DFT results

crystal	space group	measured	method	result
Zr4CN3	#65	-	r2SCAN meta-GGA	density 7.054 g/cm³; mean distance to the nearest neighbour 2.300 Å; lattice constant a 6.537 Å; lattice constant b 9.236 Å; lattice constant c 3.267 Å; mean distance from the Zr site to its 6 nearest neighbours 2.310 Å
BaMn2Sb2	I4/mmm	ordered moment 3.83 μB (tetragonal ThCr2Si2-type, single crystal, for Mn, 6 K, single-crystal neutron diffraction)	GGA-PBEsol	largest spin moment on one atom 3.512 μB